DFT results

Formula  Symmetry  System  Theory  E_vac − E_CBM [eV]  expt.
beta-Ga2Se3  Cc  (010) surface, 11.7 Å film  DFT-PBE  3.91  -
AlN2Sc (110)  P4/mmm  4.3 Å film  DFT-PBE  2.53  -
GeSiSn2 (11-20)  P3m1  6.3 Å film, hydrogen-capped  DFT-PBEsol  3.40  -
HfSe6Sn2  C2/m  two-dimensional (2D) nanosheet, 1 layer  HSE06@PBE  5.32  -
Al2As2Ga3Sb3 (11-20)  R3m  4.3 Å film  DFT (LDA)  3.95  -
Cd2SSe (11-20)  P3m1  4.2 Å film  PBE0@PBE  3.15  -
GeO2  -  (001) film, about 11 Å thick, with Se for the outermost O  DFT-PBEsol  4.75  -
titanium dioxide  -  film, in (100) orientation,, about 9 Å thick  DFT-PBE  5.28  -
I-copper tungsten sulfide  -  two-dimensional (2D) nanosheet, 1 layer  DFT-PBE  4.06  -
baddeleyite (zirconium dioxide)  -  (010)-oriented surface, 7.8 Å film  DFT (LDA)  1.82  ZrO2 (phase not stated): electron affinity 2.5 eV
GaInSe2  P-3m1  two-dimensional (2D) nanosheet, 2 layers  PBE+D3(BJ)  4.40  -
N2OSiTi (010)  Cc  8.7 Å film  DFT-PBEsol  3.36  -
2H-SiC  P63mc  (10-10) surface, 10.7 Å film, hydrogen-capped  DFT-HSE06  1.84  -
zinc oxide  -  film, in (10-10) orientation,, about 8 Å thick  DFT-PBEsol  4.87  -
AgNaO (110)  F-43m  4.0 Å film  RPBE  3.84  -
silver bifluoride (11-20)  R-3m  5.5 Å film  DFT (LDA)  4.47  -
scheelite-type barium tungstate (001)  I41/a  12.9 Å film  optB88-vdW  2.39  -
Ca2IN (11-20)  R-3m  7.5 Å film  DFT-PBEsol  2.10  -
AlInN2 (110)  I-42d  6.6 Å film  DFT-PBE  4.22  -
2H-WS2  P63/mmc  sheet, 2 layers  vdW-DF-cx  4.05  WS2 (R3m): electron affinity 3.62 eV (film, 1 layer, inverse photoemission with UPS)
Ba3In2O6 (101)  I4/mmm  12.4 Å film  rev-vdW-DF2  3.65  -
HgS2Zn (11-20)  P3m1  5.9 Å film  HSE06@PBE  3.85  -
ORb (100)  Immm  8.3 Å film  DFT-PBEsol  0.93  -
S4SnZr  C2/m  two-dimensional (2D) nanosheet, 2 layers  rev-vdW-DF2  6.48  -